First-principles data

Task: estimate the DFT-HSE06 result for LiBa₂Mg₂Al₅N₈ (P1̄).
Answer: computed electronic band gap 3.30 eV

Task: estimate the DFT-HSE06 result for Rb₂In₄Se₇ (P31c).
Answer: computed electronic band gap 1.74 eV

When Lu2S3 (R-3c) is measured, the band gap is 3.44 eV (295 K, optical absorption edge).
Task: estimate the r²SCAN+D4 result for Lu2S3 (C2/m).
Answer: computed electronic band gap 2.16 eV

When Sr2Ta2O7 (Cmcm) is measured, the band gap is 4.6 eV (powder).
Q: What does DFT-HSE06 give for Sr₂Ta₂O₇ (P2₁/c)?
A: The computed electronic band gap is 4.53 eV.

Q: What does DD-RSH-CAM with spin-orbit coupling give for RbAgZrSeS₂ (Pnma)?
A: The computed electronic band gap is 1.63 eV.

In experiments on RbPb2IBr4 (alloy, tetragonal layered, RbPb2Br5 type, I4/mcm), the optical gap is 2.94 eV (optical absorption spectroscopy).
Task: estimate the DFT-HSE06 result for RbPb₂IBr₄ (I4/mcm).
Answer: computed electronic band gap 3.27 eV

Task: estimate the rev-vdW-DF2 result for Bi₄GeTe₄ (P3̄m1).
Answer: computed electronic band gap 0.00 eV

Q: What does DFT-HSE06 give for NaAlTe₂ (I4̄2d)?
A: The computed electronic band gap is 3.09 eV.